Within r2SCAN+rVV10, orthorhombic CsBaSb (space group Pnma) is found to have a volume of 47.2 Å3/atom.
cubic Tl3SbO3 (space group P213) was studied in r2SCAN+rVV10, where its volume equals 22.2 Å3/atom.
orthorhombic Na2SrCl4 (space group Pbam) was studied in r2SCAN+rVV10, where its volume equals 26.0 Å3/atom.
Na4Zn3Sb2O10 (space group Cm) was studied in r²SCAN, where its volume equals 11.9 Å3/atom.
Within r²SCAN, Rb2PdCd6 (space group C2/m) is found to have a volume of 35.5 Å3/atom.
orthorhombic chromium trioxide (space group Ama2) was studied in r²SCAN, where its volume equals 14.7 Å3/atom. In experiments on CrO3 (Ama2), the volume is 14.71 Å³/atom (diffraction).
Within r²SCAN, tetragonal NpAu2Si2 (space group I4/mmm) is found to have a volume of 18.8 Å3/atom. In experiments on it, the volume is 18.44 Å³/atom (diffraction).
Within DFT-LDA, cubic La2Pt2O7 (space group Fd-3m) is found to have a volume of 12.8 Å3/atom.
Within r²SCAN, tetragonal Li2CaSiSe4 (space group I-42m) is found to have a volume of 22.6 Å3/atom.
Pt17Ag4Ge3 (space group P-1) was studied in r²SCAN, where its volume equals 15.6 Å3/atom.
orthorhombic LaPtGe (space group Pmmn) was studied in r²SCAN, where its volume equals 21.8 Å3/atom.
Within GGA-PBE, tetragonal BaAl2 (space group P4/nmm) is found to have a volume of 29.4 Å3/atom.
rhombohedral Si2O(PO4)2 (space group R-3m) was studied in r²SCAN, where its volume equals 13.8 Å3/atom.
Within r²SCAN, orthorhombic calcium cyanamide (space group Pnma) is found to have a volume of 14.0 Å3/atom. Measurements on CaCN2 (R-3m) find a volume of 14.54 Å³/atom (diffraction).
Within r2SCAN+rVV10, orthorhombic CeZr2Sb (space group Cmcm) is found to have a volume of 26.6 Å3/atom.
Within r2SCAN+U, orthorhombic NaTaMoO6 (space group Ima2) is found to have a volume of 15.6 Å3/atom.